Calculated properties

Compound & Space group & Case & Method & Volume [A^3/atom] & experimental value \\
\hline
dhcp palladium & P6$_{3}$/mmc, hexagonal & uniaxial strain ε = -0.8% along [11$\bar{2}$0] & LAK & 16.4 & unstrained Pd (Fm-3m): volume = 14.75 Å³/atom (diffraction) \\